DFT (PBE) run on cerium monotelluride (#63) finished: largest atomic moment = 1.27 μB, magnetisation = 0.31 T, size of the spin polarisation at Fermi level = 76 %, lead of parallel spins over the best other order = 13 meV per magnetic atom; vs experimental value: CeTe (NaCl structure, Fm-3m): ordered moment = 0.2 μB (for Ce)
r2SCAN+U+rVV10 run on rubidium cobalt palladium chloride Rb₂CoPdCl₆ (#164) finished: largest atomic moment = 2.65 μB, magnetisation = 0.00 T, lead of parallel spins over the best other order = -24 meV per magnetic atom
r2SCAN meta-GGA run on Mo2Co3Si (P63/mmc) finished: largest atomic moment = 0.72 μB, magnetisation = 0.11 T, size of the spin polarisation at Fermi level = 19 %, lead of parallel spins over the best other order = -2 meV per magnetic atom
r2SCAN meta-GGA run on Mn₄As₂S (#119) finished: largest atomic moment = 4.15 μB, magnetisation = 0.00 T, lead of parallel spins over the best other order = -392.1 meV per magnetic atom
r2SCAN+U run on Bi2CoFeO6 (Cm) finished: largest atomic moment = 3.73 μB, magnetisation = 0.00 T, lead of parallel spins over the best other order = -146 meV per magnetic atom
r2SCAN+rVV10 run on potassium silver iron telluride KAgFe₂Te₄ (#3) finished: largest atomic moment = 3.32 μB, magnetisation = 0.00 T, lead of parallel spins over the best other order = -279.1 meV per magnetic atom
DFT (PBE) run on intermetallic Y₂Co₃Zn₁₄ (#166) finished: largest atomic moment = 0.74 μB, magnetisation = 0.00 T, size of the spin polarisation at Fermi level = 0.0 %, lead of parallel spins over the best other order = -3 meV per magnetic atom
r2SCAN meta-GGA run on intermetallic Y₃Co₆Sn₅ (#71) finished: largest atomic moment = 1.82 μB, magnetisation = 0.00 T, size of the spin polarisation at Fermi level = 0.0 %, lead of parallel spins over the best other order = -30 meV per magnetic atom
r2SCAN meta-GGA run on double perovskite MoCrCa₂O₆ finished: largest atomic moment = 2.23 μB, magnetisation = 0.21 T, size of the spin polarisation at Fermi level = 100 %, lead of parallel spins over the best other order = 38 meV per magnetic atom
r2SCAN+U run on manganese chromium chloride Mn₂CrCl₆ (#12) (remark: the magnetic order is undecided) finished: largest atomic moment = 4.47 μB, magnetisation = 0.32 T, lead of parallel spins over the best other order = -2 meV per magnetic atom
r2SCAN meta-GGA run on intermetallic TaMn₄Ni (#123) finished: largest atomic moment = 3.74 μB, magnetisation = 0.00 T, size of the spin polarisation at Fermi level = 0.0 %, lead of parallel spins over the best other order = -143.9 meV per magnetic atom
r2SCAN meta-GGA run on intermetallic GdNiGa (#189) finished: largest atomic moment = 7.10 μB, magnetisation = 1.61 T, size of the spin polarisation at Fermi level = 1 %, lead of parallel spins over the best other order = 1 meV per magnetic atom
r2SCAN+U+rVV10 run on W₂HBr₅ (#40) finished: largest atomic moment = 1.05 μB, magnetisation = 0.00 T, lead of parallel spins over the best other order = -808.1 meV per magnetic atom
r2SCAN meta-GGA run on vanadium manganese boride VMnB₂ (#26) finished: largest atomic moment = 2.41 μB, magnetisation = 0.68 T, size of the spin polarisation at Fermi level = 38 %
r2SCAN meta-GGA run on intermetallic Mn₄CdZn₂Al (#139) (remark: the magnetic order is undecided) finished: largest atomic moment = 3.80 μB, magnetisation = 0.00 T, size of the spin polarisation at Fermi level = 0.0 %, lead of parallel spins over the best other order = -3 meV per magnetic atom
r2SCAN meta-GGA run on rhombohedral nickel(III) fluoride (#167) finished: largest atomic moment = 0.93 μB, magnetisation = 0.27 T, size of the spin polarisation at Fermi level = 100 %, lead of parallel spins over the best other order = 40 meV per magnetic atom
r2SCAN meta-GGA run on rubidium cobalt vanadium chloride Rb₂CoVCl₆ (#58) finished: largest atomic moment = 2.42 μB, magnetisation = 0.00 T, lead of parallel spins over the best other order = -155 meV per magnetic atom
DFT (PBEsol) run on Cu2Fe2TeSeS2 (C2) finished: largest atomic moment = 2.61 μB, magnetisation = 0.00 T, size of the spin polarisation at Fermi level = 0.0 %, lead of parallel spins over the best other order = -205 meV per magnetic atom
r2SCAN meta-GGA run on Lu2Fe24C (P4/mmm) finished: largest atomic moment = 2.91 μB, magnetisation = 2.05 T, size of the spin polarisation at Fermi level = 32 %, lead of parallel spins over the best other order = 130 meV per magnetic atom
r2SCAN+U run on cobalt(IV) oxide (#58) finished: largest atomic moment = 0.36 μB, magnetisation = 0.47 T, size of the spin polarisation at Fermi level = 100 %, lead of parallel spins over the best other order = 27 meV per magnetic atom
r2SCAN meta-GGA run on uranium zirconium antimonide U₃ZrSb₅ (#193) finished: largest atomic moment = 2.55 μB, magnetisation = 0.39 T, size of the spin polarisation at Fermi level = 65 %, lead of parallel spins over the best other order = 6 meV per magnetic atom
r2SCAN meta-GGA run on iron monoxide (#131) finished: largest atomic moment = 3.31 μB, magnetisation = 0.00 T, size of the spin polarisation at Fermi level = 0.0 %, lead of parallel spins over the best other order = -116 meV per magnetic atom; vs experimental value: FeO (Fm-3m): ordered moment = 4.03 μB (for Fe, for the composition Fe₀.₉₉O, at 8 K, by neutron diffraction, on a powder)
r2SCAN+U run on thallium iron oxide TlFeO₃ (#62) finished: largest atomic moment = 3.96 μB, magnetisation = 0.00 T, lead of parallel spins over the best other order = -189 meV per magnetic atom
r2SCAN meta-GGA run on potassium manganese oxide K₃Mn₂O₈ (#166) finished: largest atomic moment = 0.42 μB, magnetisation = 0.06 T, size of the spin polarisation at Fermi level = 100 %
r2SCAN meta-GGA run on intermetallic CeFe₃Al₂ (#65) finished: largest atomic moment = 2.67 μB, magnetisation = 0.75 T, size of the spin polarisation at Fermi level = 28 %
r2SCAN meta-GGA run on CoYGeH₂ (#194) (remark: the magnetic order is undecided) finished: largest atomic moment = 0.23 μB, magnetisation = 0.07 T, size of the spin polarisation at Fermi level = 27 %, lead of parallel spins over the best other order = 1 meV per magnetic atom
r2SCAN meta-GGA run on gadolinium ytterbium lutetium oxide GdYbLuO₄ (#26) finished: largest atomic moment = 6.84 μB, magnetisation = 0.00 T, lead of parallel spins over the best other order = -0.4 meV per magnetic atom
r2SCAN meta-GGA run on uranium osmium iridium silicide UOsIrSi₂ (#129) finished: largest atomic moment = 2.19 μB, magnetisation = 0.00 T, size of the spin polarisation at Fermi level = 0.0 %, lead of parallel spins over the best other order = -39 meV per magnetic atom
r2SCAN+U run on HTB-FeF3 (Cmcm) finished: largest atomic moment = 4.10 μB, magnetisation = 0.00 T, lead of parallel spins over the best other order = -109 meV per magnetic atom; vs experimental value: FeF3 (Fd-3m): ordered moment = 3.32 μB (for Fe, by neutron scattering); FeF3 (R-3c): saturation magnetisation = 0.004 T (300 K, weak ferromagnetic moment)
r2SCAN meta-GGA run on aluminum chromium vanadium sulfide AlCrVS₄ (#74) finished: largest atomic moment = 2.74 μB, magnetisation = 0.00 T, lead of parallel spins over the best other order = -67 meV per magnetic atom
r2SCAN meta-GGA run on intermetallic URhSn (#189) (remark: the magnetic order is undecided) finished: largest atomic moment = 2.31 μB, magnetisation = 0.00 T, size of the spin polarisation at Fermi level = 0.0 %, lead of parallel spins over the best other order = -3 meV per magnetic atom; vs experimental value: ordered moment = 2.1 μB (for U, by neutron scattering)
r2SCAN meta-GGA run on manganese monoarsenide (#129) finished: largest atomic moment = 3.63 μB, magnetisation = 0.00 T, size of the spin polarisation at Fermi level = 0.0 %, lead of parallel spins over the best other order = -99 meV per magnetic atom; vs experimental value: MnAs (NiAs type, P63/mmc): ordered moment = 2.7 μB (powder, for Mn, 293 K, magnetic form factor extrapolated to zero scattering vector, neutron diffraction); MnAs (P63/mmc): saturation magnetisation = 0.842 T (298 K)